Simulation summary

anti-K2NiF4-type Sr4P2O, conduction electrons
functional: r²SCAN + SOC
300 K Seebeck coefficient when doped to 1e+18 carriers per cubic centimeter: -363 μV/K
300 K Seebeck coefficient when doped to 1e+19 carriers per cubic centimeter: -177 μV/K
300 K Seebeck coefficient when doped to 1e+20 carriers per cubic centimeter: -53 μV/K

PdB2O4 [I-42d], holes
functional: r²SCAN + SOC
remark: The undoped crystal's own electrons and holes change the coefficient by 10 μV/K or more up to 10¹⁹ per cm³ at 900 K, and the second set's often at heavier doping and lower temperature too. Those values hang on the gap, and on giving electrons and holes the same relaxation time. r2SCAN usually makes a gap too narrow. HSE06 gives these bands a gap of 2.92 eV
900 K Seebeck coefficient when doped to 1e+18 carriers per cubic centimeter: 114 μV/K
900 K Seebeck coefficient when doped to 1e+19 carriers per cubic centimeter: 574 μV/K
900 K Seebeck coefficient when doped to 1e+20 carriers per cubic centimeter: 390 μV/K
900 K Seebeck coefficient when doped to 1e+21 carriers per cubic centimeter: 192 μV/K

sibirskite (CaBO2(OH)), holes
functional: HSE06 + SOC
900 K Seebeck coefficient when doped to 1e+18 carriers per cubic centimeter: 826 μV/K
900 K Seebeck coefficient when doped to 1e+19 carriers per cubic centimeter: 628 μV/K
900 K Seebeck coefficient when doped to 1e+20 carriers per cubic centimeter: 429 μV/K
900 K Seebeck coefficient when doped to 1e+21 carriers per cubic centimeter: 229 μV/K

CsOH·3H2O [P21/c]
functional: r²SCAN+rVV10
specific heat at constant volume at 298 K: 0.687 J/g·K

Ba2Mg3F10 [C2/m]
functional: r2SCAN
optical permittivity ε_opt: 2.24
ε_ionic: 7.48
n: 1.50
birefringence: 0.012
sub-bandgap reflectance: 0.039
optical polarizability: 13.8 Å³ per formula unit

Fe2Pd(P2O7)2 [P21/c]
functional: r²SCAN+U
remark: without LO-TO splitting
maximum zone-center phonon frequency (no LO-TO splitting): 1304 cm^-1

manganese metatitanate-I
functional: r²SCAN+U
slope of ω(P) for the highest-energy phonon: 3.0 cm-1/GPa
Grüneisen parameter γi of the highest-wavenumber mode: 0.77
lowest Grüneisen parameter among modes from 50 cm-1 upward: 0.77
B: 174 GPa
experimental value: bulk modulus 170 GPa

K3Gd(PO4)2 [P21/m], temp. 300 K
functional: r2SCAN
lattice heat conductivity: 1.2 W/m-K
isotopically pure κph: 1.2 W/m-K
phonon thermal conductivity for a grain size of 100 nm: 1.1 W/m-K
phonon thermal diffusivity: 0.56 mm²/s
CV: 2.14 MJ/(m³ K)
specific-heat-weighted anharmonic phonon linewidth in percent of frequency: 3.9

tin(II) phenylphosphonate [Cc], holes
functional: HSE06 + SOC
remark: The holes are so heavy that they may hop rather than move in bands, which the calculation assumes
maximum S²σ/τ at 300 K: 6.3 ×10¹⁰ W/(m K² s)
maximum S²σ/τ at 600 K: 8.4 ×10¹⁰ W/(m K² s)
maximum S²σ/τ at 900 K: 8.7 ×10¹⁰ W/(m K² s)

KNaSO4 [P3m1], conduction electrons
functional: HSE06 + SOC
600 K Seebeck coefficient when doped to 1e+18 carriers per cubic centimeter: -507 μV/K
600 K Seebeck coefficient when doped to 1e+19 carriers per cubic centimeter: -311 μV/K
600 K Seebeck coefficient when doped to 1e+20 carriers per cubic centimeter: -134 μV/K

Ga2SiO4F2 [Pnma]
functional: r2SCAN
electron Fröhlich parameter αe: 1.87
polaronic binding energy of a conduction electron: 147 meV
electron-polaron mass m_pol: 0.58 m_e
hole Fröhlich parameter αh: 5.28
h⁺ polaron binding energy: 438 meV
average energy of the polar longitudinal-optic modes: 77 meV

YScN2 [R-3m], conduction electrons
functional: HSE06 + SOC
300 K Seebeck coefficient when doped to 1e+18 carriers per cubic centimeter: -447 μV/K
300 K Seebeck coefficient when doped to 1e+19 carriers per cubic centimeter: -254 μV/K
300 K Seebeck coefficient when doped to 1e+20 carriers per cubic centimeter: -92 μV/K
300 K Seebeck coefficient when doped to 1e+21 carriers per cubic centimeter: -23 μV/K

2H-tungsten(IV) selenide [P63/mmc], holes
functional: HSE06 + SOC
600 K Seebeck coefficient when doped to 1e+18 carriers per cubic centimeter: 614 μV/K
600 K Seebeck coefficient when doped to 1e+19 carriers per cubic centimeter: 416 μV/K
600 K Seebeck coefficient when doped to 1e+20 carriers per cubic centimeter: 226 μV/K
600 K Seebeck coefficient when doped to 1e+21 carriers per cubic centimeter: 62 μV/K

BaLa2PtO5 [P4/mbm], at 300 K
functional: r2SCAN
phonon frequency below which 50% of the heat is carried for a grain size of 100 nm: 88 cm^-1
phonon frequency below which 90% of the heat is carried for a grain size of 100 nm: 333 cm^-1

molybdenum(III) fluoride [R-3c], temp. 300 K
functional: r²SCAN+U
lattice thermal conductivity (κl) along [100]: 7.3 W/m-K
lattice thermal conductivity along [010]: 7.3 W/m-K
c-axis lattice thermal conductivity: 13 W/m-K

chalcopyrite magnesium germanium diphosphide, Ge 3d5/2 core electrons
functional: HSE06
VBM-referenced binding energy (BE): 29.01 eV